Task: estimate the MS2 result for zinc-blende BeS (space group F-43m) (+1.5% uniaxial deformation along [111]).
Answer: V/N 14 A^3/atom

Q: What does MEAM (force field) give for wurtzite AlN (space group P6_3mc) (-1.5% uniaxial deformation along [1-100])?
A: The V/N is 10 A^3/atom.
In the lab, unstrained AlN (P63mc) shows a volume of 10.43 Å³/atom (diffraction).

Q: What does PBEsol give for ZnSiN2 (space group R-3m) (+1% biaxial strain in the (11-20) plane)?
A: The V/N is 9 A^3/atom.

Q: What does Tersoff (force field) give for 2H-Si0.5Ge0.5 (biaxial ε∥ = -0.8%, (0001) plane)?
A: The V/N is 21 A^3/atom.

Task: estimate the PET-OMat-S (machine-learned potential) result for hexagonal LiO (space group P6_3/mmc) (biaxial ε∥ = +3%, (11-20) plane).
Answer: V/N 9 A^3/atom
Experimentally, unstrained LiO (P63/mmc) has a volume of 8.47 Å³/atom (diffraction).

Q: What does PBEsol give for Ga (space group Cmce) (-0.5% uniaxial strain along [100])?
A: The V/N is 19 A^3/atom.
When unstrained Ga (Cmce) is measured, the volume is 19.47 Å³/atom (diffraction).

Task: estimate the PBEsol result for EuGe2-type BaSi2.
Answer: V/N 24 A^3/atom
When BaSi2 (P-3m1) is measured, the volume is 25.20 Å³/atom (diffraction).

Task: estimate the PBEsol result for Nb2CN (space group P4/mmm).
Answer: V/N 11 A^3/atom

Task: estimate the MACE-MPA-0 (machine-learned potential) result for rock-salt BaTe (biaxial ε∥ = +2%, (001) plane).
Answer: V/N 46 A^3/atom
As measured, unstrained BaTe (Fm-3m) has a volume of 42.62 Å³/atom (diffraction).

Q: What does EAM (force field) give for fcc Pd (at a pressure of 5 GPa)?
A: The V/N is 14 A^3/atom.
Experiment gives Pd (Fm-3m) at ambient pressure a volume of 14.75 Å³/atom (diffraction).

Q: What does LDA give for KLiS (space group P4/nmm)?
A: The V/N is 20 A^3/atom.

Q: What does PBEsol give for AlB2-type MgB2?
A: The V/N is 9 A^3/atom.
As measured, it has a volume of 9.68 Å³/atom (diffraction).